At the GGA-PBE level, In₃La (Pm3̄m, cubic) shows a density of states N(E) averaged over approximately EF ± 0.2 eV of 0.528 states/eV per atom, a polycrystalline shear modulus in the Voigt-Reuss-Hill approximation of 28.00 GPa, an E_Hill of 70.79 GPa, an elastic constant C11 of 82.98 GPa, an elastic constant C12 of 33.45 GPa and an elastic constant C44 of 30.40 GPa. According to r2SCAN meta-GGA, CoPt2NiSi4 (Pm) (at 6 GPa) has a density of states N(E) averaged over approximately EF ± 0.2 eV of 0.264 states/eV per atom. According to r2SCAN meta-GGA, WSe₂ (Pa3̄, cubic) has a density of states N(E) averaged over approximately EF ± 0.4 eV of 1.123 states/eV per atom. At the GGA-PBEsol level, ordered ScIn₀.₅Ga₀.₅Se₃ (R3, rhombohedral) shows a compression modulus of 69 GPa. According to MACE-MPA-0 (machine-learned potential), ZnCdSiO₄ (Imma, orthorhombic) has an E_f of -1.80 eV per atom. At the GGA-PBE level, Cd2TeSe (P-4m2) (-4.5% biaxial strain in the (001) plane, other dimensions held) shows a ⟨dNN⟩ of 2.654 Å, a minimum first-shell distance around Te of 2.750 Å and a d_max from Te to its first coordination shell of 2.750 Å. According to r2SCAN meta-GGA, Ru₃Sb (Pm3̄m, cubic) has a density of states N(E) averaged over approximately EF ± 0.2 eV of 1.628 states/eV per atom, a polycrystalline shear modulus in the Voigt-Reuss-Hill approximation of 70.11 GPa, an E_Hill of 192.5 GPa, an elastic constant C11 of 317.6 GPa, an elastic constant C12 of 220.2 GPa and an elastic constant C44 of 89.53 GPa. At the vdW-DF level, WMoSe4 (P-6m2) (-1.6% biaxial strain in the (0001) plane) shows a reciprocal of the direction-averaged inverse hole effective mass of 0.986 mₑ. According to GGA-PBEsol, BiZrBaNaO₆ (F4̄3m, cubic) has a calculated energy gap of 1.32 eV. At the optB88-vdW level, CuNiRh₂ (Cm, monoclinic) (-1.5% axial strain in the [100] direction) shows a density of states N(E) averaged over approximately EF ± 0.2 eV of 1.373 states/eV per atom and a mean magnitude of the group velocity on the Fermi surface of 2.107 10⁵ m/s. According to GFN1-xTB (tight binding), TaW3S8 (Cm) (+1% biaxial strain in the (100) plane) has a volume of 16.9 Å³ per atom. In the lab, HGaO2 (Pnma) shows a formation enthalpy of -705.1 kJ/mol (powder, from solubility measurements and heat-capacity entropy). According to DFT-LDA, HGaO₂ (Pnnm, orthorhombic) has an E_f of -1.90 eV per atom. As measured, Ge3N4 (P63/m) has a = 8.028, c = 3.077 Å (β). As measured, Ge3N4 (phase not stated) has a density of 5.25 g/cm³ (300 K). According to GGA-PBE, β-Ge₃N₄ has a cell parameter a of 8.157 Å, a c of 3.124 Å, a mass per unit volume of 5.054 g/cm^3, a ⟨dNN⟩ of 1.860 Å and a shortest Ge–X distance (X any atom) of 1.858 Å. At the r2SCAN meta-GGA level, hcp Rh (P63/mmc) (at 6 GPa) shows a lowest q = 0 optical phonon frequency ν_opt (minus sign if imaginary) of 158.1 cm-1. According to r2SCAN meta-GGA, ordered Cd₀.₅Hg₀.₅S₀.₅Te₀.₅ (P4/mmm, tetragonal) (under 3 GPa pressure) has a density of states N(E) averaged over approximately EF ± 0.2 eV of 0.211 states/eV per atom and a mean magnitude of the group velocity on the Fermi surface of 8.309 10⁵ m/s. At the PET-OMat-S (machine-learned potential) level, Nb3V2CN4 (R-3m) shows a volume of 10.2 Å³ per atom.